First-principles data

Within MS2, SiSn (space group F-43m) (remark: doubtful: it includes the strain energy of another functional's geometry) is found to have an energy relative to the P3m1 phase of 4.55 meV atom⁻¹. Nb2Si4C5 (space group R-3m) was studied in rev-vdW-DF2, where its density of states N(E) averaged over approximately E_F ± 0.4 eV equals 0.217 states/eV per atom. Within DFT (LDA), Cd5S3Te2 (space group I-4m2) is found to have a theoretical VBM–CBM gap of 0.17 eV. As measured, CdS0.6Te0.4 (alloy) has an optical gap of 1.54 eV (film, direct allowed transition, Tauc plot). Within DFT (r2SCAN), Co5B3O9F (space group Cm) is found to have a maximum local spin moment of 2.730 μ_B. Within DFT-PBEsol, Ag9In2Sn (space group P-3m1) is found to have an E_f of -0.05 eV atom⁻¹. wurtzite aluminum nitride (+2% isotropic strain within the (0001) plane) was studied in PBE0@PBE, where its theoretical VBM–CBM gap equals 5.81 eV. As measured, unstrained AlN (2H wurtzite, P63mc) has a band gap of 6.3 eV (direct). Zn4S2SeTe (space group P3m1) was studied in DFT-PBEsol, where its mass per unit volume equals 4.998 g cm⁻³, its nearest-neighbor distance averaged over all atoms equals 2.377 Å, its lattice parameter a equals 3.959 Å, its lattice parameter c equals 13.03 Å and its average distance from the Zn site to its 4 nearest neighbors equals 2.435 Å. Within rev-vdW-DF2, WMoS2Te2 (space group Cm) (+1.5% isotropic strain within the (100) plane) is found to have an orientationally averaged effective hole mass (harmonic average) of 1.175 mₑ, a ΔE vs. the undeformed cell of 5.110 meV atom⁻¹ and an average of the two in-plane principal stresses (tension taken as positive) of 2.552 GPa. Within DFT-PBEsol, MnP (manganese phosphide) (space group P63/mmc) (same cell size and shape as MnAs) is found to have a nearest-neighbor distance averaged over all atoms of 2.459 Å and an average distance from the P site to its 6 nearest neighbors of 2.459 Å. Within SevenNet-l3i5 (machine-learned potential), Y3CCl5 (space group P-62m) is found to have a lowest zone-center optical phonon frequency (negative if imaginary) of -122.7 cm-1. PbPdO2 (lead palladium oxide) (space group Imma) (-0.75% axial strain in the [001] direction) was studied in DFT-PBE, where its lattice parameter a equals 5.530 Å, its b equals 9.628 Å, its lattice parameter c equals 4.740 Å, its mass per unit volume equals 9.097 g cm⁻³, its nearest-neighbor distance averaged over all atoms equals 2.140 Å and its smallest first-neighbour distance of oxygen equals 2.060 Å. Experiment gives PbPdO2 (Imma) a = 5.46 Å (powder XRD, on the paper's own axes). Within DFT (r2SCAN), rutile SnO2 (space group P42/mnm) (+0.75% uniaxial strain along [100]) is found to have a cell volume per atom of 12.2 A^3/atom. As measured, unstrained SnO2 (P42/mnm) has a volume of 11.97 Å³/atom (diffraction). SnGeSi2O8 (space group Immm) (+1% axial strain in the [100] direction) was studied in DFT (r2SCAN), where its electron effective mass equals 0.32 mₑ. Within RPBE, ZrNb3Si4 (space group Pm) is found to have a density of states N(E) averaged over approximately E_F ± 0.2 eV of 0.569 states/eV per atom. GeSiO4 (space group Cmmm) was studied in DFT-PBE, where its cell volume per atom equals 8.9 A^3/atom. FeCo2Ni3 (space group C2/m) (at 10 GPa) was studied in DFT-PBEsol, where its cell volume per atom equals 10.1 A^3/atom. Within DFT-PBEsol, Sn3GeO8 (space group R-3) is found to have a lowest zone-center optical phonon frequency (negative if imaginary) of 72.94 cm-1. FePt2Co (space group P4/mmm) was studied in DFT (r2SCAN), where its net spin moment equals 1.49 μB/atom. Within DFT-PBEsol, SrPbTi2O6 (space group Pmm2) (+1.6% isotropic strain within the (100) plane) is found to have a ΔE vs. the undeformed cell of 3.606 meV atom⁻¹ and an average of the two in-plane principal stresses (tension taken as positive) of 3.082 GPa. WIrO4 (space group Pmmm) (-0.5% uniaxial strain along [100]) was studied in MACE-MPA-0 (machine-learned potential) (remark: doubtful: it relaxed to a cell whose proportions differ from the given one's by over 8%), where its cell volume per atom equals 11.7 A^3/atom. PtPdSi2 (space group Pmn21) was studied in PET-MAD-S 1.6 (machine-learned potential), where its cell volume per atom equals 14.9 A^3/atom. Within DFT (LDA), CaMg2Sb2 (space group P-3m1) (+1.2% isotropic strain within the (10-10) plane) is found to have a cell volume per atom of 27.4 A^3/atom. When unstrained CaMg2Sb2 (P-3m1) is measured, the volume is 28.51 Å³/atom (diffraction). Ge2SiC (space group P3m1) (+1.5% isotropic strain within the (0001) plane) was studied in GFN1-xTB (tight binding), where its theoretical VBM–CBM gap equals 0.00 eV. Within LAK, BaNiF4 (space group Cmc21) (-1.5% uniaxial strain along [100]) is found to have a maximum local spin moment of 1.785 μ_B. Experimentally, unstrained BaNiF4 (Cmc21) has an ordered moment of 1.96 μB (for Ni, 4.2 K, powder neutron diffraction). PbSi3CGe3 (space group R3m) (at 3 GPa) was studied in DFT-PBEsol, where its density of states N(E) averaged over approximately E_F ± 0.2 eV equals 0.255 states/eV per atom. wurtzite magnesium oxide (space group P63mc) (+2.25% isotropic strain within the (0001) plane) was studied in DFT-PBE, where its cell volume per atom equals 12.1 A^3/atom. When unstrained MgO (Fm-3m) is measured, the volume is 9.44 Å³/atom (diffraction). epsilon-indium monoselenide was studied in PET-OMat-S+D3(BJ) (machine-learned potential), where its modulus of rigidity (Hill average) equals 14.90 GPa, its Young's modulus E in the Hill approximation equals 38.19 GPa, its elastic constant C11 equals 62.87 GPa, its elastic constant C12 equals 23.52 GPa, its elastic constant C13 equals 14.41 GPa and its elastic constant C33 equals 40.76 GPa. antiperovskite Y3InC ((110)-plane biaxial strain: +2.4%, cell clamped out of plane) was studied in DFT-PBEsol, where its theoretical VBM–CBM gap equals 0.00 eV. Within DFT (r2SCAN), Zn2SSe (space group Cm) (+0.5% biaxial strain in the (100) plane) is found to have an orientationally averaged effective hole mass (harmonic average) of 0.342 mₑ. VNi3Si4 (space group Pm) was studied in DFT (r2SCAN) (remark: doubtful: it includes the strain energy of another functional's geometry), where its E_f equals -0.36 eV atom⁻¹. PtPdSi (space group Pm) (+0.75% biaxial strain in the (001) plane) was studied in SevenNet-l3i5 (machine-learned potential), where its cell volume per atom equals 14.7 A^3/atom. CaPt2Al9 (space group P6/mmm) (-2% isotropic strain within the (0001) plane) was studied in MACE-MPA-0 (machine-learned potential), where its cell volume per atom equals 18.6 A^3/atom.